* tetragonal AgKSe (#129): HSE calculated least direct gap 1.43 eV
* wurtz-stannite ZnCu2SiS4: r²SCAN volume 17.9 Å³/atom [experimental value: volume 18.26 Å³/atom (296 K, diffraction)]